DFT results

Compound & Symmetry & Functional & Remark & E$_{f}$ [eV atom⁻¹] & experiment \\
\hline
NdGa2Sb & P4/mmm & GGA-PBEsol & - & -0.62 & - \\
Ag$_{2}$HgSiO$_{4}$ & I$\bar{4}$, tetragonal & r²SCAN & - & -1.24 & - \\
CrPt$_{6}$Pb & P4/mmm, tetragonal & GGA-PBEsol & - & -0.13 & - \\
Ti$_{5}$Ge & P$\bar{6}$2m, hexagonal & MACE-MPA-0 (machine-learned potential) & - & -0.23 & - \\
MnCo$_{2}$Ge & Fm$\bar{3}$m, cubic & r²SCAN & - & -0.31 & formation enthalpy -126.4 kJ/mol (powder, 298 K, high-temperature direct synthesis calorimetry) \\
V3MoC4 & Imma & HSE & doubtful: it includes the strain energy of another functional's geometry & -0.37 & - \\
HfZr$_{7}$C$_{4}$O & R3m, rhombohedral & MS-PBEl & - & -1.09 & - \\
CaSiH$_{6}$ & R$\bar{3}$, rhombohedral & r²SCAN & - & -0.19 & - \\
CdH$_{2}$F$_{4}$ & Fddd, orthorhombic & LDA & doubtful: it includes the strain energy of another functional's geometry & -2.06 & - \\
Pt4In3Ga & I4/mmm & LDA & doubtful: it includes the strain energy of another functional's geometry & -0.40 & - \\
YScN$_{2}$ & C2/m, monoclinic & r²SCAN & - & -2.06 & - \\
ordered Cd$_{0.6}$Hg$_{0.4}$Se$_{0.2}$Te$_{0.8}$ & R3m, rhombohedral & SevenNet-0 (machine-learned potential) & - & -0.38 & - \\
BaLi$_{2}$HfSe$_{4}$ & I$\bar{4}$2m, tetragonal & HSE & - & -1.63 & - \\
Ti$_{2}$FePtNi$_{4}$Pd$_{4}$ & P1, triclinic & PET-OMat-S (machine-learned potential) & - & -0.38 & - \\
B$_{2}$Al$_{4}$P$_{3}$Sb$_{3}$ & P$\bar{4}$m2, tetragonal & LDA & doubtful: it includes the strain energy of another functional's geometry & 0.02 & - \\
V$_{4}$Mo$_{3}$Ru$_{2}$ & P$\bar{3}$m1, trigonal & SOGGA & - & -0.20 & - \\
Pb$_{3}$SeTe$_{2}$ & P$\bar{3}$m1, trigonal & GGA-PBEsol & - & -0.42 & - \\
HgGeBi$_{2}$ & I$\bar{4}$2d, tetragonal & GGA-PBEsol & - & 0.20 & - \\
LaSb & P4/mmm, tetragonal & rSCAN & doubtful: it includes the strain energy of another functional's geometry & -1.21 & LaSb (Fm-3m): formation enthalpy -261.1 kJ/mol (300 K, direct-reaction isoperibol calorimetry) \\
Ga$_{4}$B$_{2}$N$_{4}$AsP & Cm, monoclinic & HSE & doubtful: it includes the strain energy of another functional's geometry & -0.40 & - \\
CsKMgPb & P2$_{1}$/m, monoclinic & r²SCAN & - & -0.24 & - \\
Mo$_{3}$Rh & Pm$\bar{3}$n, cubic & HSE & doubtful: it includes the strain energy of another functional's geometry & 0.05 & - \\
C$_{10}$H$_{34}$N$_{4}$Na$_{2}$O$_{22}$P$_{4}$ & P$\bar{1}$, triclinic & rVV10 & doubtful: the cell isn't fully relaxed & -0.97 & - \\
Ca$_{2}$TaO$_{4}$ & I4/mmm, tetragonal & LDA & doubtful: it includes the strain energy of another functional's geometry & -3.19 & - \\